Task: estimate the PET-OMAD-S+D3(BJ) (machine-learned potential) result for indium(III) nitride.
Answer: cell volume per atom 15.2 Å³ per atom
As measured, InN (P63mc) has a volume of 15.39 Å³/atom (diffraction).

Task: estimate the PBEsol result for PbSiGe6 in No. 82 (+2% equibiaxial strain in (001)).
Answer: cell volume per atom 24.8 Å³ per atom

Q: What does r²SCAN-L give for IrRhPt10 in C2/m?
A: The cell volume per atom is 15.5 Å³ per atom.

Task: estimate the r²SCAN+rVV10 result for Hf2SnS3Se3 in No. 146.
Answer: cell volume per atom 24.5 Å³ per atom

Task: estimate the rev-vdW-DF2 result for FrK3I4 in No. 65.
Answer: cell volume per atom 47.7 Å³ per atom

Task: estimate the MS1 result for TiTaCo2Si2 in No. 38 (-3.6% equibiaxial strain in (010)).
Answer: cell volume per atom 12.7 Å³ per atom

Task: estimate the r2SCAN result for CN in Pnnm (-1% uniaxial strain along [010]).
Answer: cell volume per atom 6.1 Å³ per atom

Task: estimate the HSE06 result for AcCuSeO6 in No. 149.
Answer: cell volume per atom 12.9 Å³ per atom

Q: What does PBEsol give for MgBi2O6 in P-31m?
A: The cell volume per atom is 12.9 Å³ per atom.

Q: What does HSE06 give for Zr8AgAuIn2 in No. 12 (+2% equibiaxial strain in (001))?
A: The cell volume per atom is 22.0 Å³ per atom.

Q: What does MACE-MPA-0 (machine-learned potential) give for FeAsF6 in No. 148 (remark: not the ground state; doubtful: it relaxed to a cell whose proportions differ from the given one's by over 8%)?
A: The cell volume per atom is 16.3 Å³ per atom.

Q: What does PBEsol give for In5Ga2As3Sb4 in No. 160?
A: The cell volume per atom is 30.2 Å³ per atom.

Q: What does TM give for D022 TaPd3 in I4/mmm (+1.5% biaxial strain in the (001) plane)?
A: The cell volume per atom is 15.3 Å³ per atom.
In the lab, unstrained TaPd3 (I4/mmm) shows a volume of 15.01 Å³/atom (diffraction).

Task: estimate the r²SCAN+D3(BJ) result for InSbSeTe2 in No. 12.
Answer: cell volume per atom 30.4 Å³ per atom

Task: estimate the PBEsol result for AlBP2 in No. 160 (pressure: 1.5 GPa).
Answer: cell volume per atom 15.6 Å³ per atom

Task: estimate the SevenNet-0+D3(BJ) (machine-learned potential) result for Ag4HfTe3S in No. 8.
Answer: cell volume per atom 26.3 Å³ per atom